First-principles data

[PET-OMat-S (machine-learned potential)] monoclinic TaNb₃As₂P₂ [Cm, No. 8], +2% (001) biaxial strain: volume = 17.3 Å³/atom
[GFN1-xTB (tight binding)] zinc-blende SiC, -1.2% axial strain in the [001] direction: volume = 11.2 Å³/atom; vs experiment: unstrained SiC (F-43m): volume = 10.35 Å³/atom (diffraction)
[PBEsol] PbGeSeTe [P4/mmm]: volume = 27.9 Å³/atom
[PBEsol] orthorhombic TaTi₃Si₄ [Pmmm, No. 47], +1.6% axial strain in the [100] direction: volume = 14.6 Å³/atom
[r2SCAN] Rb2CO3 [P63/mcm]: volume = 17.2 Å³/atom; vs experiment: Rb2CO3 (P21/c): volume = 17.97 Å³/atom (diffraction)
[MACE-MPA-0 (machine-learned potential)] tetragonal ScNi₂Si₂ [I4/mmm, No. 139]: volume = 14.0 Å³/atom
[MACE-MPA-0 (machine-learned potential)] tetragonal Sr₂ZrTiO₆ [P4/mmm, No. 123]: volume = 13.6 Å³/atom
[MACE-MPA-0 (machine-learned potential)] orthorhombic InSbTe₃ [Immm, No. 71], under 4 GPa pressure: volume = 29.4 Å³/atom
[MACE-MPA-0 (machine-learned potential)] orthorhombic RuIr₂NbO₈ [Cmmm, No. 65]: volume = 11.4 Å³/atom
[PBEsol] BAlN2 [Pmn21]: volume = 8.0 Å³/atom
[r2SCAN] orthorhombic TiPtSi [Pnma, No. 62]: volume = 14.7 Å³/atom
[PET-OMat-S (machine-learned potential)] Zr2CrB2 [P4/mbm] (remark: not the ground state): volume = 13.1 Å³/atom